Simulation summary

HfNCl [R-3m, rhombohedral], isolated sheet, 1 layer
functional: PBE+D3(BJ)
EA: 4.29 eV

HfReSi [P31m, trigonal], neutral Si monovacancy (9-fold site), 27-atom cell, from the pure elements
functional: vdW-DF-cx
remark: doubtful: it includes the strain energy of another functional's geometry
E_form: 4.53 eV

hcp Tc(0001) surface, 8.8 Å film
functional: DFT (PBE)
work function φ: 4.66 eV
measured: Tc (P63/mmc): work function = 4.88 eV (polycrystal)

Ni3IrGe2Si2 [I4mm, tetragonal]
functional: DFT (PBE)
mean density of states in a window of roughly ±0.4 eV centred on EF: 0.245 states/eV per atom

Y2O3 [R-3c, rhombohedral]
functional: DFT (PBE)
average volume per atom: 14.7 A^3/atom
measured: Y2O3 (Ia-3): volume = 14.87 Å³/atom (diffraction)

C54-TiSi2(001) surface, 4.3 Å film
functional: DFT (PBEsol)
mean density of states in a window of roughly ±0.2 eV centred on EF: 0.800 states/eV per atom

ZrMoWN3 [Cmc21]
functional: DFT (PBEsol)
average volume per atom: 10.6 A^3/atom

Cd3HgTe2S2 [Cm]
functional: LAK
hole conductivity effective mass (directional harmonic mean): 0.238 m₀

Cd2HgS2Te(11-20) surface [P3m1, trigonal], 8.6 Å film
functional: DFT (PBEsol)
valence band maximum below the vacuum level: 5.54 eV

SnGeSe2 [Pmc21, orthorhombic], isolated sheet, 3 layers
functional: DFT (PBE)
calculated E_gap: 0.52 eV

SnGeSb4Te8 [P-1, triclinic]
functional: DFT (PBEsol)
cell parameter a: 4.297 angstrom
unit-cell parameter b: 7.424 angstrom
unit cell dimension c: 13.23 angstrom

PdAu, (110) slab, about 10 Å thick ({100} on the underlying cubic axes), with Cu for the outermost Au
functional: DFT-LDA
mean density of states in a window of roughly ±0.2 eV centred on EF: 0.820 states/eV per atom

Cd3SSeTe [Cm], (010) surface, 4.3 Å film
functional: AM05
valence band maximum below the vacuum level: 5.71 eV

Ta2SSe3 [Pm, monoclinic], isolated sheet, 1 layer
functional: rev-vdW-DF2
remark: doubtful
work function φ: 5.72 eV

Sc8Al7Au [Cmmm, orthorhombic], middle pair
functional: r2SCAN meta-GGA
minimum distance between the two gold atoms: 4.780 angstrom

Ge(110) surface [Ia-3, cubic], 4.9 Å film, hydrogen-capped
functional: rSCAN
EA: 3.37 eV

CoFe [Cmmm], (010) surface, 6.0 Å film
functional: DFT (PBEsol)
specific surface energy: 2.62 J/m²

Ti4InC2Sb [P-6m2, hexagonal], neutral Ti on the Sb site, 32-atom cell
functional: optB88-vdW
mean density of states in a window of roughly ±0.4 eV centred on EF: 0.614 states/eV per atom

GeSi2N4 [I-42d, tetragonal], neutral Si monovacancy, 28-atom cell, from the pure elements
functional: r2SCAN meta-GGA
remark: doubtful: it includes the strain energy of another functional's geometry
E_form: 10.59 eV

zinc-blende AlAs(110) surface [F-43m, cubic], 12.2 Å film
functional: rSCAN
calculated lowest direct bandgap: 1.937 eV
measured: bulk AlAs (F-43m): smallest direct gap = 3.1 eV (300 K, at Gamma)

wurtzite BN
functional: GW (G0W0@PBE)
calculated E_gap: 6.73 eV
measured: BN (phase not stated): band gap = 6.4 eV (300 K, indirect)

HfZr3Se8 [C222, orthorhombic]
functional: DFT-LDA
calculated E_gap: 0.00 eV

HfAl4NbC6 [C2/m, monoclinic]
functional: MACE-MPA-0 (machine-learned potential)
average volume per atom: 10.8 A^3/atom

SnSi2Ge3 [P3m1, trigonal]
functional: r2SCAN meta-GGA
cell parameter a: 4.041 angstrom
unit cell dimension c: 20.11 angstrom

Sr2AgAuBi2(11-20) surface [P-6m2, hexagonal], 4.9 Å film
functional: HSE06+D3(BJ)
calculated E_gap: 1.06 eV

inverse spinel Cd2SnO4 [Imma], neutral Cd vacancy (6-fold site), 28-atom cell, from the pure elements
functional: DFT (PBEsol)
E_form: 4.99 eV

CeZrO2S2 [R3m, rhombohedral]
functional: HSE06 hybrid DFT
calculated lowest direct bandgap: 2.330 eV

alpha-SrSi2
functional: r2SCAN meta-GGA
formation energy from the elements: -0.43 eV atom⁻¹
measured: SrSi2 (I41/amd): formation enthalpy = -120.9 kJ/mol (298 K, Knudsen effusion mass spectrometry and weight loss)

MgCdZn4O6 [P3m1]
functional: PBE0
calculated largest spacing between adjacent energy levels near the Fermi level: 2.466 eV
calculated E_gap (HOMO-LUMO): 2.466 eV

Al3Sb2P [Cmc21], (110) surface, 12.5 Å film
functional: HSE06 hybrid DFT
calculated lowest direct bandgap: 1.945 eV

Ga5AlN4P2 [P3m1, trigonal]
functional: DFT (PBEsol)
mean density of states in a window of roughly ±0.4 eV centred on EF: 0.063 states/eV per atom

Bi3SbSe2Te4 [Cm, monoclinic], Bi-site Mn (site 3 of 3), 1 in 9
functional: DFT-LDA
maximum local spin moment: 4.185 μ_B